{"formula": "tetragonal Ba2NaAuO4", "sg": "P4/mmm", "xc": "GGA-PBEsol", "remark": "without LO-TO splitting", "highest phonon wavenumber at q = 0 (without LO–TO splitting) [1/cm]": 605}
{"formula": "rhombohedral B5P3Sb2", "sg": "R3m", "xc": "r²SCAN", "remark": "without LO-TO splitting", "highest phonon wavenumber at q = 0 (without LO–TO splitting) [1/cm]": 794}
{"formula": "tetragonal K2TeCl4", "sg": "I4/mmm", "xc": "r²SCAN", "remark": "without LO-TO splitting", "highest phonon wavenumber at q = 0 (without LO–TO splitting) [1/cm]": 259}
{"formula": "trigonal InGa3Al2P6", "sg": "P3m1", "xc": "GGA-PBEsol", "remark": "without LO-TO splitting", "highest phonon wavenumber at q = 0 (without LO–TO splitting) [1/cm]": 453}
{"formula": "cubic HfZn3", "sg": "Pm-3m", "xc": "SOGGA", "remark": "without LO-TO splitting", "highest phonon wavenumber at q = 0 (without LO–TO splitting) [1/cm]": 201}
{"formula": "monoclinic ordered Cd0.5Mg0.5S0.5Se0.5", "sg": "Cm", "xc": "r²SCAN", "remark": "without LO-TO splitting", "highest phonon wavenumber at q = 0 (without LO–TO splitting) [1/cm]": 324}
{"formula": "Zr2CSn", "sg": "R-3m", "xc": "MACE-MPA-0 (machine-learned potential)", "remark": "without LO-TO splitting", "highest phonon wavenumber at q = 0 (without LO–TO splitting) [1/cm]": 456}
{"formula": "La2InGa3Al4", "sg": "Amm2", "case": "+1.6% uniaxial strain along [001]", "xc": "SevenNet-l3i5 (machine-learned potential)", "remark": "without LO-TO splitting", "highest phonon wavenumber at q = 0 (without LO–TO splitting) [1/cm]": 267}
{"formula": "AgSO4", "sg": "I-4", "xc": "MACE-MPA-0 (machine-learned potential)", "remark": "doubtful: it relaxed to a cell whose proportions differ from the given one's by over 8%; without LO-TO splitting", "highest phonon wavenumber at q = 0 (without LO–TO splitting) [1/cm]": 914, "experiment": "AgSO4 (beta, monoclinic CuSO4-related, P21/c): highest zone-centre phonon = 1184 cm⁻¹ (powder, Raman spectroscopy)"}
{"formula": "hexagonal Zr3IrGa5", "sg": "P-62m", "xc": "PET-OMat-S (machine-learned potential)", "remark": "without LO-TO splitting", "highest phonon wavenumber at q = 0 (without LO–TO splitting) [1/cm]": 224}
{"formula": "orthorhombic Mn2FeNi", "sg": "Pmm2", "case": "at 4 GPa", "xc": "LDA", "remark": "without LO-TO splitting", "highest phonon wavenumber at q = 0 (without LO–TO splitting) [1/cm]": 353}
{"formula": "tetragonal ordered Ir2Ge0.5Si0.5", "sg": "P4/mmm", "case": "on the lattice of Ni4GeSi", "xc": "r²SCAN", "remark": "without LO-TO splitting", "highest phonon wavenumber at q = 0 (without LO–TO splitting) [1/cm]": 552}
{"formula": "Ir2ZnAl", "sg": "P4/mmm", "xc": "BLYP", "remark": "without LO-TO splitting", "highest phonon wavenumber at q = 0 (without LO–TO splitting) [1/cm]": 328}
{"formula": "TiMoWAl", "sg": "P4mm", "xc": "BEEF-vdW", "remark": "without LO-TO splitting", "highest phonon wavenumber at q = 0 (without LO–TO splitting) [1/cm]": 320}
{"formula": "tetragonal CaHfN2", "sg": "P4/nmm", "xc": "HSE", "remark": "without LO-TO splitting", "highest phonon wavenumber at q = 0 (without LO–TO splitting) [1/cm]": 772}
{"formula": "tetragonal WCuNi2", "sg": "I-4m2", "xc": "EAM (force field)", "remark": "doubtful: it relaxed to a cell whose proportions differ from the given one's by over 8%; without LO-TO splitting", "highest phonon wavenumber at q = 0 (without LO–TO splitting) [1/cm]": 299}
{"formula": "hexagonal LuHBr2", "sg": "P63/mmc", "xc": "vdW-DF-C09", "remark": "without LO-TO splitting", "highest phonon wavenumber at q = 0 (without LO–TO splitting) [1/cm]": 1213}
{"formula": "CrB-type niobium monoboride", "case": "+3% shear strain between [001] and [010]", "xc": "GGA-PBEsol", "remark": "without LO-TO splitting", "highest phonon wavenumber at q = 0 (without LO–TO splitting) [1/cm]": 636}
{"formula": "tetragonal BaNi2Ga2", "sg": "I4/mmm", "xc": "GGA-PBEsol", "remark": "without LO-TO splitting", "highest phonon wavenumber at q = 0 (without LO–TO splitting) [1/cm]": 197}
{"formula": "AlNbO4", "sg": "F-43m", "xc": "BLYP", "remark": "without LO-TO splitting", "highest phonon wavenumber at q = 0 (without LO–TO splitting) [1/cm]": 990}
{"formula": "trigonal Zr2TiTe6", "sg": "P-3m1", "xc": "BEEF-vdW", "remark": "without LO-TO splitting", "highest phonon wavenumber at q = 0 (without LO–TO splitting) [1/cm]": 235}
{"formula": "cubic HgLaScCd", "sg": "F-43m", "xc": "PET-OMat-S (machine-learned potential)", "remark": "without LO-TO splitting", "highest phonon wavenumber at q = 0 (without LO–TO splitting) [1/cm]": 125}
{"formula": "MgCd3Te4", "sg": "P3m1", "case": "+2% uniaxial strain along [1-100]", "xc": "r²SCAN", "remark": "without LO-TO splitting", "highest phonon wavenumber at q = 0 (without LO–TO splitting) [1/cm]": 256}
{"formula": "trigonal ordered InP0.5As0.5", "sg": "P3m1", "xc": "MACE-MPA-0 (machine-learned potential)", "remark": "without LO-TO splitting", "highest phonon wavenumber at q = 0 (without LO–TO splitting) [1/cm]": 323}
{"formula": "tetragonal Fr2RhF5", "sg": "P4/mmm", "xc": "r²SCAN", "remark": "without LO-TO splitting", "highest phonon wavenumber at q = 0 (without LO–TO splitting) [1/cm]": 510}
{"formula": "SiCN2", "sg": "Pmn21", "case": "+2% biaxial strain in the (001) plane", "xc": "GGA-PBEsol", "remark": "without LO-TO splitting", "highest phonon wavenumber at q = 0 (without LO–TO splitting) [1/cm]": 1138}
{"formula": "Cd3Zn2STe4", "sg": "Imm2", "xc": "PET-OMAD-S (machine-learned potential)", "remark": "without LO-TO splitting", "highest phonon wavenumber at q = 0 (without LO–TO splitting) [1/cm]": 244}
{"formula": "cubic ordered RbCl0.25Br0.75", "sg": "Pm-3m", "xc": "r²SCAN", "remark": "without LO-TO splitting", "highest phonon wavenumber at q = 0 (without LO–TO splitting) [1/cm]": 99}
{"formula": "tetragonal Mg6NiPtPd4", "sg": "I4/mmm", "xc": "MACE-MPA-0 (machine-learned potential)", "remark": "doubtful: it relaxed to a cell whose proportions differ from the given one's by over 8%; without LO-TO splitting", "highest phonon wavenumber at q = 0 (without LO–TO splitting) [1/cm]": 284}
{"formula": "BaPbF6", "sg": "R-3m", "case": "on the lattice of BaMoF6", "xc": "GGA-PBEsol", "remark": "without LO-TO splitting", "highest phonon wavenumber at q = 0 (without LO–TO splitting) [1/cm]": 544}
{"formula": "rhombohedral YZrAs2", "sg": "R-3m", "case": "on the lattice of YZrP2", "xc": "GGA-PBEsol", "remark": "without LO-TO splitting", "highest phonon wavenumber at q = 0 (without LO–TO splitting) [1/cm]": 276}
{"formula": "rhombohedral ordered Rb0.8K0.2H", "sg": "R-3m", "case": "-1% biaxial strain in the (0001) plane", "xc": "GGA-PBEsol", "remark": "without LO-TO splitting", "highest phonon wavenumber at q = 0 (without LO–TO splitting) [1/cm]": 751}